Computed values

Q: What does PBEsol+D3(BJ) give for La3AlO (Pm-3m)?
A: The average volume per atom is 23.7 Å³ per atom.

Task: estimate the r2SCAN+SOC result for Ta₂W₃C₂N₃ (P3m1).
Answer: average volume per atom 10.5 Å³ per atom

Task: estimate the r2SCAN result for Zr4B2SnGe (P-6m2).
Answer: average volume per atom 18.6 Å³ per atom

Task: estimate the SCAN result for CdIr₂Sn₂ (P-3m1) (ε_biax = +2% in the (0001) plane).
Answer: average volume per atom 19.4 Å³ per atom

Task: estimate the SG4 result for ordered Ga₀.₅Al₀.₅N (P4/nmm) (at 10 GPa).
Answer: average volume per atom 8.5 Å³ per atom

Q: What does optB88-vdW give for NaSrP (F-43m)?
A: The average volume per atom is 28.9 Å³ per atom.

Q: What does LDA give for ordered In₀.₂₅Ga₀.₇₅P₀.₅Sb₀.₅ (P-4m2)?
A: The average volume per atom is 25.2 Å³ per atom.

Q: What does PBEsol give for AcSBr (P4/nmm) (uniaxial strain ∥ [001]: +1.2%)?
A: The average volume per atom is 30.9 Å³ per atom.

Q: What does SOGGA give for ordered HgS₀.₂Se₀.₈ (I-4m2)?
A: The average volume per atom is 27.9 Å³ per atom.

Task: estimate the HSE06 result for TaWSi₂C₄ (P3m1).
Answer: average volume per atom 11.8 Å³ per atom

Q: What does r2SCAN give for ordered Rb₀.₂₅K₀.₇₅NaS (I4mm)?
A: The average volume per atom is 26.3 Å³ per atom.

Task: estimate the HSE06 result for NaCl-type ScS (uniaxial strain ∥ [001]: -1.5%).
Answer: average volume per atom 17.2 Å³ per atom
In the lab, unstrained ScS (Fm-3m) shows a volume of 17.23 Å³/atom (diffraction).

Q: What does HSE12 give for Ti₄MoCo₃ (P4/mmm)?
A: The average volume per atom is 13.5 Å³ per atom.

Task: estimate the r2SCAN result for Y4Te5Se3 (Fmm2).
Answer: average volume per atom 26.9 Å³ per atom

Task: estimate the PBEsol result for Ba₂CaSi₆ (R-3).
Answer: average volume per atom 23.5 Å³ per atom

Q: What does SevenNet-l3i5 (machine-learned potential) give for NbPdAl (I4mm)?
A: The average volume per atom is 16.0 Å³ per atom.

Q: What does MACE-MPA-0 (machine-learned potential) give for Hf₂NSe (R3m)?
A: The average volume per atom is 15.4 Å³ per atom.

Task: estimate the HSE06 result for ordered MgS₀.₅Te₀.₅ (R-3m).
Answer: average volume per atom 21.6 Å³ per atom

Q: What does r2SCAN+D3(BJ)-ATM give for YFI₂ (P6₃/mmc) (ε_biax = +3% in the (11-20) plane)?
A: The average volume per atom is 29.7 Å³ per atom.

Q: What does rVV10 give for Sn₃Ge₈Pb (P3m1) (ε_biax = -1.5% in the (11-20) plane)?
A: The average volume per atom is 29.0 Å³ per atom.

Q: What does PET-MAD-S 1.6+D3(BJ) (machine-learned potential) give for ordered In₀.₅Ga₀.₁₂₅Al₀.₃₇₅As (I-4m2)?
A: The average volume per atom is 25.1 Å³ per atom.

Q: What does PBEsol+D3 give for PNO (I2₁2₁2₁)?
A: The average volume per atom is 11.8 Å³ per atom.

Task: estimate the PET-MAD-S 1.6+D3(BJ) (machine-learned potential) result for Sr₆S₅ (C2/m).
Answer: average volume per atom 29.5 Å³ per atom

Q: What does PBEsol give for Pt₂SiGe₂ (Cm)?
A: The average volume per atom is 18.1 Å³ per atom.

Task: estimate the PBEsol result for Ca₂MgPd₂ (Immm).
Answer: average volume per atom 22.0 Å³ per atom

Task: estimate the r2SCAN result for SrH2PbO2BrCl (Cm) (+2% uniaxial strain along [100]).
Answer: average volume per atom 18.9 Å³ per atom

Q: What does TM give for ScAg₂Zn (Fm-3m)?
A: The average volume per atom is 17.1 Å³ per atom.

Q: What does MS2 give for wurtzite AlAs (at 1 GPa)?
A: The average volume per atom is 22.7 Å³ per atom.
Experiment gives AlAs (F-43m) at ambient pressure a volume of 22.67 Å³/atom (diffraction).

Q: What does PBEsol give for CsBiN (C2/m) (ε_biax = -1% in the (010) plane)?
A: The average volume per atom is 35.8 Å³ per atom.

Task: estimate the HSE06 result for CdCuOS (P4/nmm) (ε_biax = -1.5% in the (100) plane).
Answer: average volume per atom 17.5 Å³ per atom

Q: What does GAM give for Pt₃Cd (Pm-3m) (ε_biax = +1.6% in the (001) plane)?
A: The average volume per atom is 17.0 Å³ per atom.

Q: What does HSE06 give for KBaSb (P4/nmm)?
A: The average volume per atom is 49.9 Å³ per atom.